Calculated properties

Ba4HfO6 [No. 167] / GGA-PBE / mean atomic volume 18.5 Å³/atom
InGaAl2Sb4 [No. 8], uniaxial strain ∥ [001]: +0.5% / GGA-PBEsol / unit cell dimension a 14.56 angstrom / b lattice parameter 4.398 angstrom / unit-cell parameter c 7.672 angstrom / ρ_calc 4.978 g/cc / average nearest-neighbour interatomic distance 2.669 angstrom / shortest In–X distance (X in the first shell) 2.782 angstrom
Ti2Pt3Se10 [No. 164] / optB88-vdW / mean density of states in a window of roughly ±0.4 eV centred on E_F 0.297 states/eV per atom
NaAgZnO2 [No. 107], under 7.5 GPa / LAK / mean density of states in a window of roughly ±0.2 eV centred on E_F 0.082 states/eV per atom
Hf2Pt2SSe7 [No. 156], ε_biax = +1.5% in the (0001) plane / DFT-LDA / calculated band-gap energy 0.00 eV
MnFePtNi5 [Imma] / MACE-MPA-0 (machine-learned potential) / heat of formation -0.15 eV/atom
A15 V3Si [Pm-3n], -1% biaxial strain in the (001) plane / GGA-PBE / mean atomic volume 12.9 Å³/atom [experiment: unstrained V3Si (Pm-3n): volume = 13.30 Å³/atom (diffraction)]
AuCu3-type MgPd3 / GGA-PBE / mean atomic volume 15.6 Å³/atom
TaNbO4 [No. 47], under 9 GPa / GGA-PBEsol / mean atomic volume 11.3 Å³/atom
aluminium nitride [No. 225] / r²SCAN / heat of formation -1.53 eV/atom [experiment: AlN (P63mc): formation enthalpy = -1.65 eV/atom (298 K, dissociation pressure)]
TaNbP2 [No. 1], Imm2-ordered / GGA-PBE (remark: doubtful: it includes the strain energy of another functional's geometry) / energy relative to the ordered Pc structure -0.503 meV per atom
Sc2InN3 [P-3m1], +3% biaxial strain in the (0001) plane / GGA-PBE / calculated band-gap energy 1.11 eV
Ta2Mo2O11 [No. 166] / DFT-LDA / CBM effective mass 0.66 m_0
Ca2ZrTiO6 [No. 123] / LDA+U / CBM effective mass 0.56 m_0
Zn2SSe [No. 156] / GGA-PBEsol / CBM effective mass 0.13 m_0
MnNiAlO4 [No. 74] / r²SCAN / net magnetic moment μ 0.86 μB per atom
SnHfSiO6 [No. 3], uniaxial strain ∥ [010]: -3% / DFT-LDA (remark: doubtful) / hole conductivity effective mass (directional harmonic mean) 2.977 m_0
Na2HCl [No. 166] / r²SCAN / CBM effective mass 0.54 m_0
CrTaO2S2 [Cmmm] / MACE-MPA-0 (machine-learned potential) (remark: without LO-TO splitting) / highest-frequency Γ mode without LO–TO splitting 698 cm-1
In2TeS [No. 166], under 2 GPa / PET-OMAD-S (machine-learned potential) / mean atomic volume 24.5 Å³/atom
K2TaNbO6 [P4mm] / GGA-PBE / mean atomic volume 13.2 Å³/atom
tungsten hemicarbide [No. 162] / r²SCAN / unit cell dimension a 5.235 angstrom / unit-cell parameter c 4.748 angstrom / ρ_calc 16.78 g/cc / average nearest-neighbour interatomic distance 2.103 angstrom / shortest C–X distance (X in the first shell) 2.099 angstrom / longest C–neighbour distance in the first coordination sphere 2.119 angstrom [experiment: a = 5.184, c = 4.721 Å (ε-Fe2N type, powder, quenched from 2370-2670 K, neutron diffraction); W2C (phase not stated): density = 17.2 g/cm³ (298 K)]
Nb4As3P [No. 5], ε_biax = +0.8% in the (010) plane / r²SCAN / mean atomic volume 17.3 Å³/atom
ScAlN2 [No. 187] / GW (G0W0@PBEsol) / calculated minimum vertical band gap 2.716 eV
zirconium(IV) silicate [No. 69] / HSE06@PBE / calculated band-gap energy 5.91 eV [experiment: ZrSiO4 (phase not stated): band gap = 6.5 eV]
D022 VNi3 / optB88-vdW / mean density of states in a window of roughly ±0.2 eV centred on E_F 0.706 states/eV per atom / mean Fermi speed 2.661 10⁵ m/s
GaAl2N3 [No. 156], P3m1 site ordering, fraction of unlike pairs = 17% / PET-MAD-S 1.6 (machine-learned potential) / mean atomic volume 10.7 Å³/atom
Hf2Zr3O10 [No. 166], ε_biax = +2% in the (0001) plane / GGA-PBEsol / perpendicular strain ε_⊥ along the (0001) normal -2.324 %
LiAuB2C2 [No. 164] / SevenNet-l3i5 (machine-learned potential) / bulk elastic modulus 113 GPa
GeSiO4 [F-43m] / PW91 (remark: doubtful: it includes the strain energy of another functional's geometry) / heat of formation -2.16 eV/atom
Y3Au4 [R-3] / r²SCAN / mean atomic volume 22.3 Å³/atom
RuGe2 [No. 64], ε_biax = +2% in the (001) plane / PET-MAD-S 1.6 (machine-learned potential) / mean atomic volume 16.2 Å³/atom